DFT (r2SCAN) run on AlCu4 [P2_13] finished: volume = 12 Å³ per atom
r²SCAN+rVV10 run on Si2Se [Cmcm] finished: volume = 23 Å³ per atom
r²SCAN+rVV10 run on CdPo [F-43m] finished: volume = 38 Å³ per atom [measured: volume 37.01 Å³/atom (diffraction)]
DFT (r2SCAN) run on Ga2Ni9Mo [P4/mmm] finished: volume = 11 Å³ per atom